Simulation summary

Q: What does anisotropic Eliashberg theory in r2SCAN give for hexagonal close-packed Ti?
A: The superconducting temperature by anisotropic Eliashberg theory in r2SCAN, with any correction for spin-orbit coupling is 2.4 K.

Task: estimate the r²SCAN result for a (132)-oriented surface of ScPt₂Si (#63).
Answer: surface energy 1.76 J/m2

Q: What does r²SCAN give for LuRuGe (Pnma)?
A: The shear modulus is 52 GPa and the Young's modulus is 139 GPa.

Q: What does Kwant, on bands from HSE06 with spin-orbit coupling give for Ca₂PbGeN₄ (#31)?
A: The peak forward tunnelling current is -0.74 log₁₀ of A/cm², the tunnelling resistance at zero bias is -1.2 log₁₀ of Ω cm² and the tunnelling current at a reverse bias of 0.3 V is 2.7 log₁₀ of A/cm².

Task: estimate the r2SCAN+DMFT at 600 K with a fixed double counting result for Ti2MnB2 (P4/mbm).
Answer: daylight transmittance of a metal's 10 nm film by DMFT 16 %, paramagnet's gap in DMFT's optics 0.0 eV, weight of the conductivity under 0.5 eV by DMFT, as a share of the bands' 94 %, absorption coefficient at 5000 nm by DMFT 27.0 per μm, reflectance at 5000 nm by DMFT 83 % and solar absorptance of a flat surface by DMFT 43.9 %

Task: estimate the r²SCAN result for CaAl₂O₄ (#227).
Answer: density 3.50 g/cm³, energy above competing phases 147 meV/atom and cohesive energy 6.13 eV/atom
Measurements on CaAl2O4 (orthorhombic) find a density of 2.98 g/cm³ (single crystal).

Task: estimate the r²SCAN result for a (311̄)-oriented surface of Hf₂Ti₂C₃ (#12).
Answer: surface energy 1.99 J/m2

Q: What does r²SCAN give for Ti₃GeN (#63)?
A: The resistivity at 300 K of a square wire 8 nm wide in r2SCAN, with any correction for spin-orbit coupling is 22.8 μΩ cm, the Drude lifetime of the electrons at 300 K in r2SCAN, with any correction for spin-orbit coupling is 15.1 fs, the phonon-limited resistivity at 77 K by Ziman's formula in r2SCAN, with any correction for spin-orbit coupling is 2.59 μΩ cm, the plasma energy in r2SCAN, with any correction for spin-orbit coupling is 3.26 eV, the rise of the phonon-limited resistivity with temperature at 300 K in r2SCAN, with any correction for spin-orbit coupling is 0.415 % per K and the ratio of the highest to the lowest resistivity by direction in r2SCAN, with any correction for spin-orbit coupling is 4.24.

Q: What does r²SCAN give for Nd₃ZnO (#63)?
A: The formation energy is -1.35 eV/atom.

Task: estimate the r2SCAN+U result for NaMnVO₄ (#62).
Answer: net magnetic moment 0.00 μB/atom

Task: estimate the r²SCAN result for TaRu₆Al₅ (#65).
Answer: calculated band gap 0.00 eV

Q: What does r²SCAN give for CdInPS (#160)?
A: The lattice thermal conductivity along a at 300 K by the Boltzmann equation in r2SCAN is 19.17 W/(m K), the lattice thermal conductivity along b at 300 K by the Boltzmann equation in r2SCAN is 19.17 W/(m K), the lattice thermal conductivity along c at 300 K by the Boltzmann equation in r2SCAN is 17.53 W/(m K), the free path beyond which half of the heat is carried at 300 K by the Boltzmann equation in r2SCAN is 233.1 nm, the mean lattice thermal conductivity with one isotope of each element at 300 K by the Boltzmann equation in r2SCAN is 19.24 W/(m K) and the share of the heat-carrying phonons' scattering that is by four-phonon collisions at 300 K by the Boltzmann equation in r2SCAN is 22.9 %.

Q: What does r2SCAN+rVV10 give for a (001)-oriented surface of SrS₃ (#41) (remark: may be polar)?
A: The surface energy is 0.63 J/m2.

Q: What does r²SCAN give for ZrSnO4 (Cmmm)?
A: The density is 6.05 g/cm³, the energy above competing phases is 41 meV/atom and the cohesive energy is 6.12 eV/atom.

Task: estimate the AMSET without the carriers' screening of phonons (r2SCAN's bands fitted to HSE06's, with spin-orbit coupling) result for MgBeSn₂As₄ (#82).
Answer: Seebeck coefficient with 10¹⁹ electrons per cm³ at 900 K by AMSET -345 μV/K, rate at which polar phonons scatter electrons in the pure crystal at 900 K 47.3 per ps and share of polar phonons in the pure crystal's scattering of electrons at 900 K 89 %

Q: What does PBEsol, with HSE06's band energies give for Al₅As₃Se₃ (#8) (carriers: both)?
A: The weighted hole mobility, the mobility times the density-of-states mass to the power 3/2 is 43 cm²/(V s), the momentum relaxation time of holes is 5 fs, the size of the Seebeck coefficient with 10¹⁸ holes per cm³, by that model is 560 μV/K, the holes' density-of-states mass on HSE06's bands is 2.82 mₑ and the ambipolar mobility is 17.4 cm²/(V s).

Q: What does r²SCAN give for Na₂CdTeS (#46)?
A: The calculated band gap is 2.09 eV.

Task: estimate the r2SCANh result for Na₂WO₄ (#227).
Answer: formation energy -2.32 eV/atom
As measured, it has a formation enthalpy of -1547 kJ/mol.

Q: What does r2SCAN+U give for FeGeSbO₆ (#102)?
A: The calculated band gap is 2.44 eV.

Q: What does r²SCAN give for MnIr₂Al₄ (#166)?
A: The net magnetic moment is 0.48 μB/atom.

Q: What does r2SCAN+U give for Cd3CoFe8O16 (P-4m2)?
A: The net magnetic moment is 0.00 μB/atom.

Task: estimate the r2SCAN+rVV10 result for LaNbSi (P4/nmm).
Answer: volume 23.1 Å³/atom

Task: estimate the r2SCAN+rVV10 result for Ta₃Te₄Se₂ (#12).
Answer: mean linear thermal expansion at 300 K in the full quasi-harmonic approximation by r2SCAN 21.4 10⁻⁶/K, share of the positive part of the expansion at 300 K that modes with a negative Grüneisen parameter cancel, by r2SCAN 0.00 % and product of Young's modulus and the square of r2SCAN's mean linear expansion at 300 K with dispersion forces 17.7 J/(m³ K²)

Q: What does HSE give for Tl₂Hg₃Te₄ (#15)?
A: The calculated least direct gap is 1.31 eV.
Experimentally, it has an optical gap of 0.9 eV (at an unstated temperature).